Cs2NiI4 in P4/mmm
functional: r2SCAN+rVV10
enthalpy of formation: -1.02 eV atom⁻¹

KNH<sub>2</sub> in P2<sub>1</sub>/m
functional: vdW-DF3-opt2
enthalpy of formation: -0.41 eV atom⁻¹
experimental value: formation enthalpy -118 kJ/mol (298 K)

ZnBa<sub>2</sub>I<sub>2</sub>Cl<sub>4</sub> in Fmm2
functional: r2SCAN+rVV10
enthalpy of formation: -2.07 eV atom⁻¹

La<sub>2</sub>Ca<sub>2</sub>Sb<sub>3</sub> in I2<sub>1</sub>3
functional: r2SCAN meta-GGA
enthalpy of formation: -1.29 eV atom⁻¹

BeZr<sub>2</sub> in I4/mmm
functional: GGA-PBE
enthalpy of formation: 0.00 eV atom⁻¹

SnNaSb in P6<sub>3</sub>mc
functional: optB88-vdW
enthalpy of formation: -0.23 eV atom⁻¹

ThNi4Zn in P-6m2
functional: GGA-PBEsol
enthalpy of formation: -0.40 eV atom⁻¹

NaLaHgI6 in P3
functional: GGA-PBE
enthalpy of formation: -1.02 eV atom⁻¹

VSr<sub>2</sub>N<sub>3</sub> in C2/c
functional: r2SCAN+rVV10
enthalpy of formation: -1.41 eV atom⁻¹

Tl2Te3 in C2/c
functional: r2SCAN+rVV10
enthalpy of formation: -0.22 eV atom⁻¹
experimental value: formation enthalpy -0.187 eV per atom (at 298 K, by electromotive force measurements)

K<sub>3</sub>NpO<sub>6</sub>H<sub>2</sub> in Pccn
functional: r2SCAN meta-GGA
enthalpy of formation: -2.11 eV atom⁻¹

SnInIr in F-43m
functional: r2SCAN meta-GGA
enthalpy of formation: -0.29 eV atom⁻¹

CuLiS in Cmcm
functional: r2SCAN+D4
enthalpy of formation: -0.72 eV atom⁻¹

Cs2PbSnBr6 in Fm-3m
functional: r2SCAN+rVV10
enthalpy of formation: -1.40 eV atom⁻¹

PbO in R-3
functional: GGA-PBE
enthalpy of formation: -1.03 eV atom⁻¹
experimental value: PbO (β (yellow)): formation enthalpy -51.94 kcal/mol (298 K)

MgB<sub>2</sub>F<sub>8</sub> in P1
functional: r2SCAN+rVV10
enthalpy of formation: -3.30 eV atom⁻¹